When Li₃CaGa₂ (space group No. 12) is calculated with PBEsol, the bulk modulus is 32 GPa.
When AgZrF₆ (space group No. 2) is calculated with r2SCAN, the bulk modulus is 14 GPa.
When InGeAs (space group No. 44) is calculated with r²SCAN+rVV10, the bulk modulus is 61 GPa.
We ran r2SCAN on Fe₈Co₂Si (space group No. 12) and found that its bulk modulus is 181 GPa.
When K₃SbSe₄ (space group No. 161) is calculated with r²SCAN+rVV10, the bulk modulus is 17 GPa.
We ran r²SCAN+rVV10 on CuGaGeTe₄ (space group No. 82) and found that its bulk modulus is 40 GPa.
When La₃SiN₄F (space group No. 62) is calculated with r2SCAN, the bulk modulus is 136 GPa.
We ran PBEsol on Sc₈C₂N₃ (space group No. 12) and found that its bulk modulus is 130 GPa.
We ran r²SCAN+U on Rb₂Tl₂V₂O₇ (space group No. 164) and found that its bulk modulus is 33 GPa.
When YMgGa (space group No. 189) is calculated with r2SCAN, the bulk modulus is 64 GPa.
We ran r2SCAN on BaSr₂UN₄ (space group No. 42) and found that its bulk modulus is 77 GPa.
We ran r2SCAN on WFe₂₂B₆ (space group No. 216) and found that its bulk modulus is 184 GPa.
When Lu₃HfAs₄ (space group No. 65) is calculated with r2SCAN, the bulk modulus is 98 GPa.
We ran r²SCAN+U on Fe5Nb(PO4)6 (space group R3) and found that its bulk modulus is 136 GPa.
We ran r2SCAN on Pr₂BiO₂ (space group No. 139) and found that its bulk modulus is 67 GPa.
We ran r2SCAN on PdTe₂ (space group No. 164) and found that its bulk modulus is 53 GPa. In experiments on it, the bulk modulus is 62.9 GPa (trigonal layered CdI2-type, powder, 300 K, high-pressure XRD).
We ran r²SCAN+rVV10 on tetragonal InTe and found that its bulk modulus is 25 GPa. When it is measured, the bulk modulus is 28.7 GPa (high-pressure diffraction).
We ran r²SCAN+rVV10 on Nd₂GaSe (space group No. 63) and found that its bulk modulus is 73 GPa.
When AlSiTe (space group No. 166) is calculated with r2SCAN, the bulk modulus is 25 GPa.
When CaAl₂(PO₄)₂F₂ (space group No. 5) is calculated with r²SCAN+U, the bulk modulus is 115 GPa.
When InHf4N3 (space group R3m) is calculated with r2SCAN, the bulk modulus is 198 GPa.
We ran r2SCAN on In₃Si₂₃ (space group No. 223) and found that its bulk modulus is 87 GPa.
We ran r2SCAN on Y₂NiZnSi₂ (space group No. 187) and found that its bulk modulus is 100 GPa.
When Mn₃ZnN (space group No. 221) is calculated with PBEsol, the bulk modulus is 190 GPa.